Computed values

monoclinic VTaGe4 (space group C2/m), pressurized to 5 GPa
functional: HSE06
remark: without LO-TO splitting
maximum zone-center phonon frequency (no LO-TO splitting): 277 cm-1

kesterite Cu2ZnSnSe4 (space group I-4), +0.5% (100) biaxial strain
functional: GGA-PBEsol
remark: without LO-TO splitting
maximum zone-center phonon frequency (no LO-TO splitting): 221 cm-1
measured: unstrained Cu2ZnSnSe4 (I-4): highest zone-centre phonon 236 cm⁻¹ (powder, Raman)

ε-TaN (space group P-62m), pressurized to 2 GPa
functional: PET-MAD-S 1.6 (machine-learned potential)
remark: without LO-TO splitting
maximum zone-center phonon frequency (no LO-TO splitting): 724 cm-1

rhombohedral BeMg2Zn2Te5 (space group R3m), -1.2% [1-100] uniaxial strain
functional: r²SCAN
remark: without LO-TO splitting
maximum zone-center phonon frequency (no LO-TO splitting): 468 cm-1